Calculated properties

According to SevenNet-l3i5 (machine-learned potential), CaPbCdO₂Cl₂ in Cm has a mean atomic volume of 22 Å³ per atom.
At the GFN1-xTB (tight binding) level, AlB₃N₃P in R3m shows a mean atomic volume of 9 Å³ per atom.
According to PET-OMAD-S (machine-learned potential), orthorhombic PbBr₂ has a mean atomic volume of 30 Å³ per atom. In experiments on it, the volume is 30.32 Å³/atom (diffraction).
At the PBEsol level, Pt6Zn2N in Fm-3m shows a mean atomic volume of 14 Å³ per atom.
According to r²SCAN, InGa5N6 in P3m1 has a mean atomic volume of 12 Å³ per atom.
At the r2SCAN+D3(BJ) level, MgZn3S2Se2 in R3m (+0.5% uniaxial strain along [0001]) shows a mean atomic volume of 22 Å³ per atom.
At the LDA level, Al₂GeS in I-42d shows a mean atomic volume of 21 Å³ per atom.
At the PBEsol level, Ca₄MgCdPd₄ in C2/m shows a mean atomic volume of 22 Å³ per atom.
At the HSE06 level, HfIrCuIn in F-43m shows a mean atomic volume of 17 Å³ per atom.
According to PBEsol, InAl₂BP₄ in R3m has a mean atomic volume of 19 Å³ per atom.
According to r2SCAN+SOC, Nb₃In in P4/mmm has a mean atomic volume of 19 Å³ per atom. As measured, Nb3In (Pm-3n) has a volume of 18.64 Å³/atom (diffraction).
According to AM05, 2H delafossite YCuO₂ (pressurized to 10 GPa) has a mean atomic volume of 14 Å³ per atom.
According to HSE06, MgInGa₄S₈ in F-43m has a mean atomic volume of 20 Å³ per atom.
According to GFN1-xTB (tight binding), InAl₂BAs₄ in R3m has a mean atomic volume of 21 Å³ per atom.
According to rVV10, ZrTiSnS₆ in P3m1 (uniaxial [11-20] strain of -2%) has a mean atomic volume of 22 Å³ per atom.
At the r2SCAN+SOC level, V₃Zn₆Al₂Ga in C2/m (-0.75% (001) biaxial strain) shows a mean atomic volume of 14 Å³ per atom.